First-principles data

[HSE06@PBE] W₂SeTe₃, two-dimensional crystal (remark: doubtful): ionisation energy = 5.00 eV
[PBE] Hf₃TiO₈ (P4̄m2): formation enthalpy = -3.25 eV atom⁻¹
[SevenNet-l3i5 (machine-learned potential)] Ru2PtCuAl (I4mm) (remark: without LO-TO splitting): top zone-centre optical mode = 363 cm-1
[LDA] TaNbO₅ (Pmn2₁), ε_[010] = -1%, uniaxial: cell volume per atom = 13.5 Å3/atom
[PBE] rock salt CdO (remark: doubtful): polycrystalline longitudinal sound velocity = 4.894 km/s, isotropic aggregate VS = 2.402 km/s, Debye temperature from elastic constants = 335.9 K; vs lab value: Debye temperature 255 K (NaCl structure, diffraction, divalent-ion scattering factors, X-ray Debye-Waller factors)
[PBEsol] In4GaAlP6 (Cm), -1.5% uniaxial strain along [100]: directionally averaged hole effective mass (harmonic mean) = 0.181 m₀, E_strain = 1.203 meV atom⁻¹, applied uniaxial stress (σ > 0 for tension) = -1.017 GPa
[PBEsol+D3(BJ)] CdSiN₂ (R3m): formation enthalpy = -0.26 eV atom⁻¹
[BKS (force field)] stishovite (SiO2) (P42/mnm), +1.2% shear strain between [001] and [100]: E_strain = 0.943 meV atom⁻¹, shear stress σs = 3.304 GPa
[PBE] Li₂AgSb (Cmcm), (001)-plane biaxial strain: +2.4%: cell length a = 8.286 Å, lattice parameter b = 7.565 Å, c-axis lattice parameter = 5.482 Å, mass density = 4.707 g cm⁻³, average nearest-neighbor distance = 2.821 Å, min. Sb–1NN distance = 2.748 Å
[LDA] HfZrSe4 (C2/m), -2% uniaxial strain along [100]: calculated energy gap = 0.00 eV
[optB86b-vdW] SnReTe4 (P-6m2), at 3 GPa: spin polarization near the Fermi level = 1.17 %, highest spin moment of any atom = 0.145 μ_B
[CHGNet 0.3.0+D3(BJ) (machine-learned potential)] GeO2 (Pa-3), at 3 GPa (remark: without LO-TO splitting): top zone-centre optical mode = 700 cm-1; vs lab value: GeO2 (rutile-type, P42/mnm) at ambient pressure: highest zone-centre phonon 873 cm⁻¹ (300 K, micro-Raman spectroscopy)
[HSE06@PBE] ZrSnSSe₃ (P3m1): calculated energy gap = 1.35 eV
[r2SCAN] Ga₅As₄Sb (R3m) (remark: doubtful: so small a gap may close between the k-points): calculated energy gap = 0.02 eV
[r2SCAN] CuSrLaTeO₆ (F4̄3m) (remark: doubtful): density of states within about 0.2 eV of the Fermi energy = 0.082 states/eV per atom
[PBEsol] CuIn₃As₂Se₂ (P4̄m2): cell volume per atom = 26.2 Å3/atom